DFT results

Compound, Space group, System, Theory, Remark, Theoretical band gap [eV], lab value
Al4RuMo, No. 65, "(100)-oriented surface, film 6.8 angstroms in thickness", GGA-PBEsol, -, 0.00, -
WUO4F4, -, two-dimensional structure, rVV10+SOC, -, 0.00, -
Bi2CuO4, I4/mmm, "(100) surface, 9.8 Å film", r2SCAN+SOC, -, 0.00, bulk Bi2CuO4 (P4/ncc): band gap = 1.75 eV
Zr3GeO, No. 63, "(100)-oriented surface, film 5.3 angstroms in thickness", HSE, -, 0.00, -
Cu3Ba2O5, No. 71, -, HSE, -, 0.00, -
Zn2WO4, C2/c, -, HSE, -, 2.08, -
Sb2InS4Cl, P-1, -, TASK, -, 1.97, Sb2InS4Cl (C2/m): band gap = 1.8 eV (UV-vis diffuse reflectance)
Al2NiPt, No. 225, "(110)-oriented surface, film 10.5 angstroms in thickness", HSE, -, 0.00, -
TaRh, P4/mmm, "(101) surface, 4.6 Å film", HISS+SOC, -, 0.00, "bulk TaRh (phase not stated): band gap = 0 eV (a metal, no gap)"
AuHS, No. 39, -, vdW-DF3-opt2, -, 1.70, -
RhIr2Mg6, -, "film, in (0001) orientation,, ≈8-Å-thick layer with the outermost Mg substituted by In, indices in the ordered crystal's lattice basis", HSE, -, 0.00, -
BiRhBaO6, No. 149, "(11-20)-oriented surface, film 10.8 angstroms in thickness", BEEF-vdW, doubtful: the gap is so narrow that the bands may be crossed or inverted, 0.12, -
GaIn2La3, No. 164, "(10-10)-oriented surface, film 14.1 angstroms in thickness", GGA-PBEsol, -, 0.00, -
Mn2SrF6, No. 162, -, HISS, -, 5.74, -
Cr2W3V3, -, "film, in (010) orientation,, ~8 Å thick ({110} of the parent tetragonal lattice), outermost V replaced by Mo", GGA-PBEsol, -, 0.00, -
AlO, Immm, -, HSE, -, 2.99, -